alpha-Sr3(PO4)2 (R-3m): calculated and measured properties

### Bulk modulus
| source | value | notes |
|---|---|---|
| hybrid DFT (HSE06) | 89.1 GPa | calculated |
| optB88-vdW | 95.2 GPa | calculated |
| DFT-PBEsol | 94.51 GPa | calculated |
| vdW-DF3-opt2 | 96.6 GPa | calculated |
| DFT (LDA) | 110 GPa | calculated |
| PET-OMAD, Reuss's bound at 300 K, on a structure that the potential relaxed and DFT didn't | 82.4 GPa | calculated |
| DFT-PBE | 81 GPa | calculated |
| RPA, on the r²SCAN structure | 101 GPa | calculated |
| revTPSS | 90.7 GPa | calculated |
| HSE06+D3 | 101 GPa | calculated |
| DFT (r2SCAN) | 96 GPa | calculated |
| PBE0 | 90.2 GPa | calculated |
| r²SCAN0 | 101 GPa | calculated |
| revPBE+D3 | 87.7 GPa | calculated |
| lab | 89.5 GPa | powder, room-temperature synchrotron XRD in multianvil press to 20 GPa |

### Highest zone-center phonon (calculated without LO-TO splitting)
| source | value | notes |
|---|---|---|
| DFT (LDA) | 1056 cm⁻¹ | calculated |
| DFT (r2SCAN) | 1070 cm⁻¹ | calculated |
| r²SCAN+rVV10 | 1073 cm⁻¹ | calculated |
| hybrid DFT (HSE06) | 1089 cm⁻¹ | calculated |
| lab | 1071 cm⁻¹ | powder, Raman |

### Density
| source | value | notes |
|---|---|---|
| r²SCAN+rVV10 | 4.59 g/cm³ | calculated |
| hybrid DFT (HSE06) | 4.49 g/cm³ | calculated |
| DFT (r2SCAN) | 4.52 g/cm³ | calculated |
| DFT-PBE | 4.37 g/cm³ | calculated |
| DFT (LDA) | 4.742 g/cm³ | calculated |
| DFT-PBEsol | 4.567 g/cm³ | calculated |
| lab | 4.53 g/cm³ | trigonal |